Computed values

The (100) surface of Zr3Ru2OsB3 [P2/m] was studied in r2SCAN, where its surface energy σ equals 3.02 J/m². wurtz-stannite Ag₂CdGeSe₄ was studied in r2SCAN+rVV10, where its magnetic moment equals 0.00 μB per atom. CsLiO (100) [Cmce] was studied in r2SCAN+rVV10, where its semi-local DFT ionization potential (IP) equals 1.93 eV and its E_vac − E_CBM (semilocal DFT) equals -0.97 eV. Y2I2Cl [C2/m] was studied in optB86b-vdW, where its magnetic moment equals 0.00 μB per atom. C₂In₂Nb₃ [P3̄m1] was studied in r2SCAN, where its magnetic moment equals 0.00 μB per atom. C₃Hf₅N₂ [R3̄m] was studied in r2SCAN, where its E_form equals -1.50 eV per atom. Within r2SCAN, Al₂MgO₄ [Imma] is found to have a K0 of 211 GPa. Measurements on Al2MgO4 (Fd-3m) find a bulk modulus of 196.9 GPa (adiabatic). Pr₃RhTe₄ (101̄0) [P3₂] was studied in r2SCAN+rVV10, where its surface energy σ equals 0.84 J/m². MnPd₁₂Zr₃ [P4/mmm] was studied in r2SCAN, where its K0 equals 177 GPa. Within r2SCAN+rVV10, BeMgTe₄Zn₂ [Pmn2₁] is found to have an atomic volume of 27.9 Å3/atom. O₅Sc₂Zr [Cmcm] was studied in r2SCAN, where its density equals 4.01 g/cm3, its signed distance to the hull of all other phases (positive above) equals 20 meV per atom and its E_coh per atom equals 7.29 eV per atom. Within r2SCAN, N₄Sc₃Zr [Cmmm] (remark: 100% if the elements aren't told apart) is found to have a relative area of the most exposed facet family in the Wulff construction of 67 %. Within r2SCAN+rVV10, SnSe2 [P-1] is found to have an E_form of -0.37 eV per atom. When SnSe2 (P-3m1) is measured, the formation enthalpy is -120 kJ/mol (298 K, thermochemical tables). Within r2SCAN+rVV10, NaTbMgZr2B5 [P-3m1] is found to have an atomic volume of 14.6 Å3/atom. Within G0W0 from r2SCAN, RbTaNb2O8 [Cmmm] is found to have a calculated fundamental band gap from G₀W₀ of 3.06 eV. Within r2SCAN, GaO₄V [I4̄] is found to have an E_form of -2.29 eV per atom.